Simulation summary

| Formula | Symmetry | System | Method | Result | measured |
|---|---|---|---|---|---|
| HgCr2O5 | Cmcm | - | PBE+U | maximum spin magnetic moment on a single atom 2.070 μ_B | - |
| CoF2 | P42/mnm | -0.8% biaxial strain in the (001) plane | HSE03 | maximum spin magnetic moment on a single atom 2.785 μ_B | unstrained CoF2 (rutile, P42/mnm): ordered moment = 2.57 μB (powder, for Co, neutron diffraction) |
| Rb₂Na₄Ni₂O₅ | P4₂/mnm | - | PBE+U | maximum spin magnetic moment on a single atom 1.580 μ_B | - |
| FeZnTe₂ | P4̄m2 | uniaxial strain ∥ [110]: +1.2% | rev-vdW-DF2 | maximum spin magnetic moment on a single atom 2.704 μ_B; strain energy per atom 0.213 meV/atom; σ_uniaxial (tensile > 0) 0.264 GPa | - |